r2SCAN predicts that the (111) surface plane of cubic NaTh3 intermetallic (Pm-3m) (8.6 Å thin film) has an E_vac − EF of 3.50 eV. r2SCAN predicts that tetragonal tantalum vanadium nitride (TaVN) (P4/nmm) has a density of states within about 0.4 eV of the Fermi energy of 0.457 states/eV per atom. PBE gives the (001) surface plane of monoclinic Ni3Sn4 intermetallic (C2/m) (15.3 Å thin film) a density of states within about 0.2 eV of the Fermi energy of 0.589 states/eV per atom. HSE06@PBE predicts that hexagonal GaS has a calculated bandgap of 2.26 eV. In experiments on it, the band gap is 2.5 eV. PBEsol predicts that ThRu2Ge2 (I4/mmm) has a density of states within about 0.4 eV of the Fermi energy of 0.493 states/eV per atom. rev-vdW-DF2 gives a Br_Te center (site 1 of 2) in epsilon-GaTe (P-6m2) (site fraction 1/16) a substitution energy of 0.09 eV. PBEsol predicts that the (110) surface of Ti2TaAl3 (Pmmm) (4.6 Å film) has a calculated bandgap of 0.00 eV. PET-MAD-S 1.6 (machine-learned potential) predicts that the (10-10) surface plane of trigonal cobalt nickel silicide (Co2NiSi6) (P-3m1) (9.8 Å thin film) has an E_surf of 1.98 J m⁻². rev-vdW-DF2 predicts that the (100) surface plane of tetragonal LiSc2Ga2 intermetallic (P4/mbm) (13.7 Å thin film) has an E_vac − EF of 3.64 eV. LDA predicts that SrCaZr2Nb4O16 (C2) (remark: doubtful: it includes the strain energy of another functional's geometry) has a heat of formation of -3.41 eV per atom. PBE predicts that a Nb_Mo center in cubic TaWMo2 intermetallic (Fm-3m) (site fraction 1/16) has an a of 6.409 Å, a doped-site bond distance d_avg, averaged over the 8 nearest neighbours of 2.796 Å and a volume change per atom of 0.398 %. r2SCAN gives the (111) surface of K2Te (Fm-3m) (19.0 Å film) an ionization potential (IP) of 3.64 eV. PBEsol predicts that trigonal ordered W0.25Mo0.75N (P3m1) has a density of states within about 0.4 eV of the Fermi energy of 0.384 states/eV per atom. HSE06@PBE predicts that a V_S^0 center (site 1 of 4) in hexagonal ordered W0.75Mo0.25S2 (P-6m2) (48-atom supercell) has a calculated largest spacing between adjacent energy levels near the Fermi level of 0.919 eV and a calculated energy gap between occupied and unoccupied states of 0.919 eV. Experimentally, W0.75Mo0.25S2 (alloy, P63/mmc) has an optical gap of 1.9 eV (1 layer, reflectance contrast at room temperature). rev-vdW-DF2 predicts that rhombohedral MnBi2S2Te2 (R3m) has an a of 4.109 Å, a unit-cell parameter c of 39.09 Å, a density of 6.906 g/cm^3, an avg. NN distance rNN of 2.822 Å and an average layer spacing d_avg of 13.03 Å. SevenNet-0 (machine-learned potential) predicts that the (110) surface of BTaO4 (I41/amd) (8.8 Å film) has an E_surf of 1.35 J m⁻². PBEsol+D3 predicts that a V_Cl^0 center (6-fold site) in cubic lithium zinc chloride (Li6ZnCl8) (Fm-3m) (30 atoms per supercell, pure elements as reference) (remark: doubtful: it includes the strain energy of another functional's geometry) has an E_f of 4.92 eV. PBE gives rhombohedral ordered ScAl0.5Ga0.5O3 (R3) (remark: doubtful: it includes the strain energy of another functional's geometry) an energy of mixing ΔE_mix (reference states: ScGaO3 and ScAlO3, both in space group R32) of -2.345 meV/atom. PBE predicts that a V_Se^0 center in tetragonal AuGaGeSe4 (I-4) (35 atoms per supercell, pure elements as reference) has an E_f of 1.23 eV. rev-vdW-DF2 gives a (010)-cut slab of yttrium scandium indium nitride (YScInN3) (~7 Å thick, indexed on the ordered crystal's axes) a CBM depth below vacuum of 3.00 eV. PBEsol+D3(BJ) predicts that the (010) surface plane of monoclinic Ga2AlPAs2 (Cm) (5.9 Å thin film) has an ionization potential (IP) of 5.32 eV. r2SCAN gives monoclinic ordered Al0.25In0.25Ga0.5P0.75As0.25 (Pm) a volume per atom of 22.4 A^3/atom. PBEsol gives the (100) surface plane of rutile SnO2 (P42/mnm) (9.5 Å thin film) an ionization potential (IP) of 8.08 eV. Measurements on SnO2 (P42/mnm) find an ionisation energy of 7.9 eV. RPBE+D3 gives a Si_Sb center (next to 1 Al and 3 Ga) in trigonal GaAl2Sb2As (P3m1) (site fraction 1/8) a calculated largest spacing between adjacent energy levels near the Fermi level of 0.315 eV and a calculated energy gap between occupied and unoccupied states of 0.000 eV. SevenNet-l3i5 (machine-learned potential) gives a neutral C vacancy (4-fold site) in Si3CGe2 (P3m1) (36-atom cell, from the pure elements) an E_f of -2.34 eV. r2SCAN gives delta-WN (P-6m2) a density of states within about 0.2 eV of the Fermi energy of 0.489 states/eV per atom and a Fermi velocity averaged over the Fermi surface of 7.403 10⁵ m/s. HSE06 predicts that the (11-20) surface plane of CuPt-ordered In0.5Ga0.5Sb (6.8 Å thin film) has a CBM depth below vacuum of 4.34 eV. PBEsol predicts that the (111) surface plane of cubic Co (Fm-3m) (6.0 Å thin film) has an avg. NN distance rNN of 2.427 Å, a film thickness (nucleus to nucleus) of 3.944 Å and a shortest interatomic contact of 2.427 Å. PBE gives a (001) film of W2MoSi6 (about 10 Å thick ({100} on the underlying tetragonal axes), with Nb for the outermost W) an avg. NN distance rNN of 2.595 Å, a thickness d from the bottommost to the topmost atom of 8.087 Å and a distance from a substituted site to the nearest host atom in the film of 2.629 Å. PBEsol+SOC gives Al2In2Sb3N (Cmm2) a density of states within about 0.4 eV of the Fermi energy of 0.331 states/eV per atom. PBE+D3(BJ) predicts that 4H-SnS2 has a volume per atom of 22.6 A^3/atom. HSE06 gives tetragonal HfSiO4 (P-421m) a calculated minimum direct band gap of 4.869 eV.